{"formula": "W₂MoSi₆", "case": "(100) film, about 12 Å thick ({112} on the underlying tetragonal axes)", "xc": "RPBE", "calculated band gap [eV]": 0.00}
{"formula": "orthorhombic CdHgZnTe₃(0 1 0) surface", "sg": "Imm2", "case": "9.2 Å film", "xc": "HSE06@PBE", "calculated band gap [eV]": 1.72}
{"formula": "hexagonal AlB₅N₆", "sg": "P-62m", "xc": "HSE06@PBE", "calculated band gap [eV]": 5.20}
{"formula": "tetragonal Ru₂AlGe", "sg": "P4/mmm", "xc": "PBE", "calculated band gap [eV]": 0.00}
{"formula": "monoclinic Bi₂Sb₂Se₃Te₃", "sg": "C2/m", "case": "sheet, 2 layers", "xc": "r²SCAN+D4", "calculated band gap [eV]": 0.60}
{"formula": "delafossite CuRhO₂(10-10) surface", "sg": "R-3m", "case": "4.4 Å film", "observed": "CuRhO2 (R-3m): optical gap 1.9 eV (roughly, at an unstated temperature, by diffuse reflectance, on a powder)", "xc": "PBEsol", "calculated band gap [eV]": 0.00}
{"formula": "NaCl-type SnP(0 0 1) surface", "case": "11.2 Å film", "xc": "PBE", "calculated band gap [eV]": 0.00}
{"formula": "orthorhombic Na₃Ag₂F₅(0 1 0) surface", "sg": "Immm", "case": "9.7 Å film", "xc": "HSE06@PBE", "calculated band gap [eV]": 3.34}
{"formula": "In", "case": "(001) film, about 14 Å thick, with Au for the outermost In", "xc": "PBE", "calculated band gap [eV]": 0.00}
{"formula": "InSnO3Br", "sg": "Pmmm", "xc": "PBE", "calculated band gap [eV]": 0.00}
{"formula": "GaAl5N6", "sg": "P31m", "case": "(10-10) surface, 4.7 Å film", "xc": "GLLB-SC", "calculated band gap [eV]": 4.50}
{"formula": "orthorhombic Sr₂Ca₂Bi₂O(1 0 0) surface", "sg": "Imm2", "case": "9.6 Å film", "xc": "PBE+D3", "calculated band gap [eV]": 0.54}
{"formula": "W₂Mo", "case": "(001) film, about 14 Å thick, with Nb for the outermost W", "xc": "PBEsol", "calculated band gap [eV]": 0.00}
{"formula": "TaSSe", "sg": "R3m", "observed": "TaSSe (1T, P-3m1): band gap 0 eV (a metal, no gap)", "xc": "LDA", "calculated band gap [eV]": 0.00}
{"formula": "monoclinic Na₂ZnSnO₄", "sg": "C2/m", "xc": "PBEsol", "calculated band gap [eV]": 1.68}
{"formula": "trigonal Al₃NPAs(11-20) surface", "sg": "P3m1", "case": "7.3 Å film", "xc": "PBEsol", "calculated band gap [eV]": 1.25}
{"formula": "rhombohedral CdSnPBi(11-20) surface", "sg": "R3m", "case": "4.5 Å film", "xc": "PBE", "calculated band gap [eV]": 0.77}
{"formula": "KCl(1 1 0) surface", "case": "13.3 Å film", "observed": "bulk KCl (Fm-3m): band gap 8.5 eV", "xc": "HSE06@PBE", "calculated band gap [eV]": 5.64}
{"formula": "InGaS2", "sg": "Pmn21", "case": "(100) surface, 7.5 Å film", "xc": "r²SCAN+D3(BJ)", "calculated band gap [eV]": 1.70}
{"formula": "tetragonal RuCoAl₂(1 1 0) surface", "sg": "P4/mmm", "case": "4.1 Å film", "xc": "LDA (VWN)", "calculated band gap [eV]": 0.00}
{"formula": "orthorhombic CaAg(0 0 1) surface", "sg": "Cmcm", "case": "13.7 Å film", "xc": "LDA", "calculated band gap [eV]": 0.00}
{"formula": "Sr₄As₂O", "case": "(100) film, about 7 Å thick (on the ordered crystal's own axes)", "xc": "PBE", "calculated band gap [eV]": 0.00}
{"formula": "rhombohedral Sc₂GaAlS₆", "sg": "R3", "xc": "PBEsol", "calculated band gap [eV]": 1.00}
{"formula": "SnSSe", "sg": "P63mc", "observed": "SnSSe (alloy, P-3m1): band gap 1.59 eV (nanostructure, diffuse reflectance)", "xc": "HSEsol", "calculated band gap [eV]": 1.18}